Formula  Symmetry  Case  Theory  Enthalpy of formation [eV/atom]  observed
Ta2Te3  C2/m  -  vdW-DF-cx  -0.34  -
CaFeO(AsO4)  P212121  -  HSE06  -1.98  -
GdV₆Ge₆  P6/mmm  -  r²SCAN  -0.45  -
monoclinic Zn<sub>2</sub>Cd<sub>2</sub>TeSe<sub>3</sub>  C2, no. 5  -  r²SCAN  -0.73  -
orthorhombic CuCoHf<sub>2</sub>Ge<sub>2</sub>  Pmc2<sub>1</sub>, no. 26  -  r²SCAN  -0.57  -
hexagonal W<sub>7</sub>ScS<sub>16</sub>  P-6m2, no. 187  -  HSE06+D3  -0.89  -
hexagonal Pb<sub>3</sub>NiLu<sub>5</sub>  P6<sub>3</sub>/mcm, no. 193  -  r²SCAN+rVV10  -0.57  -
monoclinic HgNa<sub>2</sub>SiTe<sub>4</sub>  C2, no. 5  no spin  r²SCAN+rVV10  -0.50  -
CaCu5-type Pt<sub>5</sub>Nd  -  -  r²SCAN  -0.78  formation enthalpy = -330 kJ/mol (powder, direct synthesis calorimetry)
C15 Bi<sub>2</sub>Cs  -  -  r²SCAN+rVV10  -0.40  -
orthorhombic AlNaK<sub>2</sub>P<sub>2</sub>  Ibam, no. 72  -  r²SCAN+rVV10  -0.71  -
orthorhombic InPtSr  Pnma, no. 62  -  r²SCAN+rVV10  -0.87  -